DFT results

Q: What does HSE06+D3(BJ) give for Sn3ZrTeS7 (No. 6)?
A: The DOS within ~0.4 eV of EF is 0.086 states/eV per atom.

Q: What does DFT (PBEsol) give for Ca4Ag16Bi3Sb (P-43m)?
A: The volume is 20.6 Å³ per atom.

Task: estimate the BEEF-vdW result for Ag4TeO4S (No. 198).
Answer: theoretical largest gap near EF 1.059 eV and theoretical occupied-unoccupied gap 1.059 eV

Task: estimate the HSE06 hybrid DFT result for Ni3TiSi4 (No. 26).
Answer: DOS within ~0.4 eV of EF 0.306 states/eV per atom

Q: What does HSE06 hybrid DFT give for I substituting for Se (site 4 of 4) in WMoSe4 (R3m) (1 in 16)?
A: The theoretical largest gap near EF is 0.934 eV and the theoretical occupied-unoccupied gap is 0.000 eV.
Experiment gives Mo0.5W0.5Se2 (monolayer, P63/mmc) an optical gap of 1.65 eV (monolayer, 12 K, photoluminescence).

Q: What does PET-OMat-S (machine-learned potential) give for a ruthenium dopant on a copper site in stannite-type SnHgCu2Te4 (1 in every 8 substituted)?
A: The energy of substitution is 1.59 eV.

Task: estimate the HSE06 hybrid DFT result for a niobium dopant on an indium site in L12 InPt3 (No. 221) (1 in every 8 substituted) (remark: doubtful).
Answer: energy of substitution -2.04 eV

Task: estimate the HSE06 hybrid DFT result for the ordered In0.8Ga0.2As(100) surface (No. 119) (thickness t = 4.2 Å).
Answer: theoretical VBM–CBM gap 1.81 eV
Experiment gives In0.8Ga0.2As (alloy, F-43m) a band gap of 0.51 eV (film, 300 K, direct, epitaxial single crystal on (100) GaAs, n = 1e17 to 1e18 cm-3, electroreflectance).